Computed values

* Ba2FeSbO6 (No. 123): HSE06 total magnetic moment per atom 0.00 Bohr magnetons per atom
* CoCrO3 (No. 161), transition: Curie: r2SCAN magnetic energy difference E_disordered − E_ordered 24 meV per spin, local magnetic moment size in the magnetically disordered state relative to the ordered state 99 %, pressure difference Δp (magnetically disordered minus ordered) 0.0 GPa
* ScCuSn(10-12) slab (No. 186): r2SCAN E_surf 1.34 J/m2
* KCoF4 (Cmcm): r2SCAN+U E_form -2.49 eV atom⁻¹
* AuXeF7 (No. 1): r2SCAN+D4 lattice energy 107.0 kJ mol⁻¹
* Tm2NiGe3 (No. 69): PBE (remark: 4f moments left out) total magnetic moment per atom 0.00 Bohr magnetons per atom
* GdNi (No. 221): r2SCAN E_form -0.24 eV atom⁻¹ [experimental value: GdNi (Cmcm): formation enthalpy = -60.6 kJ/mol (powder, direct synthesis calorimetry)]
* MnVF6 (No. 148): r2SCAN+U volume per atom 13.2 Å3/atom